{"compound": "CdHgSSe", "space_group": "P3m1, #156", "method": "AM05", "volume per atom [A^3/atom]": 27}
{"compound": "GdLa6Se8", "space_group": "Fm-3m, #225", "system": "-2.4% biaxial strain in the (001) plane", "method": "PBEsol", "volume per atom [A^3/atom]": 27}
{"compound": "YCo2In", "space_group": "Pmma", "method": "r²SCAN", "volume per atom [A^3/atom]": 18}
{"compound": "AlCu2Ti", "space_group": "P63/mmc, #194", "system": "-1.5% biaxial strain in the (0001) plane", "method": "PBEsol", "volume per atom [A^3/atom]": 13, "lab value": "unstrained AlCu2Ti (Fm-3m): volume 13.66 Å³/atom (diffraction)"}
{"compound": "α-Cl6W", "system": "at 1.5 GPa", "method": "rev-vdW-DF2", "volume per atom [A^3/atom]": 23, "lab value": "Cl6W (R-3) at ambient pressure: volume 25.50 Å³/atom (diffraction)"}
{"compound": "GeMg2O4Zn", "space_group": "C2/m, #12", "method": "mBEEF", "volume per atom [A^3/atom]": 10}
{"compound": "AuIn2", "space_group": "Fm-3m", "system": "+0.75% uniaxial strain along [111]", "method": "r²SCAN", "volume per atom [A^3/atom]": 24, "lab value": "unstrained AuIn2 (Fm-3m): volume 22.91 Å³/atom (diffraction)"}
{"compound": "C3H9ClSn", "space_group": "P21/m", "system": "at 1 GPa", "method": "rVV10", "volume per atom [A^3/atom]": 11}
{"compound": "InGa2TeSe2", "space_group": "P3m1", "system": "-2% biaxial strain in the (0001) plane", "method": "rev-vdW-DF2", "volume per atom [A^3/atom]": 28}
{"compound": "In2Te", "space_group": "P63/mmc", "method": "PET-OMat-S (machine-learned potential)", "volume per atom [A^3/atom]": 33}
{"compound": "K3NaCl8F4", "space_group": "I4/mmm", "method": "r²SCAN", "volume per atom [A^3/atom]": 23}
{"compound": "AlMoNb2", "space_group": "P4/mmm, #123", "method": "r²SCAN", "volume per atom [A^3/atom]": 17}
{"compound": "orthorhombic KNbO3", "method": "PBEsol", "volume per atom [A^3/atom]": 13, "lab value": "volume 12.94 Å³/atom (diffraction)"}
{"compound": "Ge2Y", "space_group": "C2/m, #12", "method": "optPBE-vdW", "volume per atom [A^3/atom]": 22}
{"compound": "CdPb3Se4", "space_group": "P4/mmm, #123", "system": "-1% biaxial strain in the (100) plane", "method": "GFN1-xTB (tight binding)", "volume per atom [A^3/atom]": 26}
{"compound": "AuCu3S2", "space_group": "R32, #155", "method": "SG4", "volume per atom [A^3/atom]": 18}